crystal; space group; case; experiment; theory; remark; result
ordered Sn0.25Ge0.75Se; No. 6; +1% uniaxial deformation along [100]; -; r²SCAN; doubtful; harmonic mean of the directional hole effective masses 0.375 m_e
rock-salt silver chloride; -; at 2 gigapascals; -; r2SCAN+D3(BJ); -; harmonic mean of the directional hole effective masses 0.660 m_e
In2Ag4Cl5Br; No. 156; -; -; PBE; -; harmonic mean of the directional hole effective masses 1.076 m_e
cubic SrTiO3; Pm-3m; -1% uniaxial strain along [110]; -; PW91; doubtful; harmonic mean of the directional hole effective masses 1.181 m_e
BSc2N3; No. 156; -; -; PBE; -; harmonic mean of the directional hole effective masses 2.301 m_e
Sc3InAl2N6; C2; -1% uniaxial strain along [001]; -; r²SCAN; -; "harmonic mean of the directional hole effective masses 0.559 m_e; E_strained − E_unstrained 1.341 meV per atom; applied uniaxial stress (σ > 0 for tension) -3.930 GPa"
ordered In1.5Al0.5O3; No. 146; -; -; mBJ; doubtful; harmonic mean of the directional hole effective masses 3.106 m_e
Mg2TiGeO6; R3; -1.6% uniaxial strain along [0001]; -; LDA; doubtful; harmonic mean of the directional hole effective masses 1.348 m_e
InOH; No. 70; -; -; r2SCAN+D3(BJ)-ATM; -; harmonic mean of the directional hole effective masses 0.662 m_e
cubic perovskite cesium lead bromide; -; under biaxial strain of +1.5% in the (001) plane, other dimensions fixed; unstrained CsPbBr3 (Pnma): hole mass = 0.24 m_e (single crystal, angle-resolved photoelectron spectroscopy); AM05; -; "harmonic mean of the directional hole effective masses 0.173 m_e; average in-plane stress (tensile positive) 0.743 GPa"
cubic cesium silver antimony bromide; -; -; -; r²SCAN; -; "harmonic mean of the directional hole effective masses 0.355 m_e; isotropic shear modulus μ (Hill approximation) 10.16 GPa; isotropic Young's modulus in the Voigt–Reuss–Hill (VRH) scheme 26.91 GPa; elastic modulus C11 42.65 GPa; elastic modulus C12 16.93 GPa"
TiSi2GeO8; P-1; at 8 GPa; -; r²SCAN; -; harmonic mean of the directional hole effective masses 1.433 m_e
rhombohedral aluminum carbide; -; +2.4% (11-20) biaxial strain; -; PBE; -; "harmonic mean of the directional hole effective masses 0.657 m_e; E_strained − E_unstrained 13.91 meV per atom; average in-plane stress (tensile positive) 7.748 GPa"
pyrite-type ruthenium disulfide; -; at 9 gigapascals; -; PBEsol; -; harmonic mean of the directional hole effective masses 0.863 m_e
Ba3ZrSn2O9; No. 65; -1.5% (001) biaxial strain; -; PBE; doubtful; "harmonic mean of the directional hole effective masses 1.106 m_e; E_strained − E_unstrained 6.756 meV per atom"
MoSe2; -; sheet, +0.75% biaxial strain in its plane; -; PBEsol; -; "harmonic mean of the directional hole effective masses 0.618 m_e; E_strained − E_unstrained 1.377 meV per atom; average in-plane stress (tensile positive) 1.051 N/m"